| crystal | symmetry | case | functional | remark | computed bandgap energy [eV] | measured |
|---|---|---|---|---|---|---|
| tetragonal Sc2N | I41/amd, tetragonal | - | BEEF-vdW | - | 0.00 | - |
| cubic ZrCu2Hg | Fm-3m, cubic | lattice fixed to that of ZrCu2Zn | HSE12 | - | 0.00 | - |
| orthorhombic TiMoNi | Fmmm, orthorhombic | - | hybrid DFT (HSE06) | - | 0.00 | - |
| Ge2SeS | Cm | - | hybrid DFT (HSE06) | - | 0.37 | Ge2SeS (alloy, Pnma): band gap 1.38 eV (polarised absorption and photoreflectance) |
| hexagonal LiTaO2 | P63/mmc, hexagonal | - | DFT (r2SCAN) | - | 2.11 | - |
| BaSrAg4S4 | C2/m | - | HSE12 | - | 2.18 | - |
| GeGaSbSe | P3m1 | - | B3PW91 | - | 1.06 | - |
| Sr2AsI | R-3m | - | hybrid DFT (HSE06) | - | 2.21 | - |
| chalcopyrite CuGaSe2 | - | under 1 GPa | rev-vdW-DF2 | - | 0.19 | CuGaSe2 (chalcopyrite, I-42d) at ambient pressure: band gap 1.67 eV |
| NaCuS | P63/mmc | - | HSE03 | - | 1.27 | - |
| trigonal HfZrS4 | P-3m1, trigonal | biaxial ε_∥ = +2.25%, (0001) plane | TASK | - | 1.76 | - |
| cubic MgZrIrCo | F-43m, cubic | (110)-plane biaxial strain: +3%, cell clamped out of plane | DFT (LDA) | - | 0.00 | - |
| orthorhombic GaAl2N3 | Imm2, orthorhombic | - | rMGGAC | doubtful: the run may have ended in a false, metastable or unconverged electronic or spin state | 4.06 | GaAl2N3 (alloy, P63mc): band gap 4.87 eV (film, optical transmittance and reflectance) |
| tetragonal Na2CdSnS4 | I-4, tetragonal | [110], [001] shear strain component = +2.25% | DFT (r2SCAN) | - | 2.44 | - |
| orthorhombic LaRh2ZnIn2 | Cccm, orthorhombic | - | DFT (PBEsol) | - | 0.00 | - |
| monoclinic Na2Cu2ZrO4 | C2/m, monoclinic | - | rev-vdW-DF2 | - | 2.00 | - |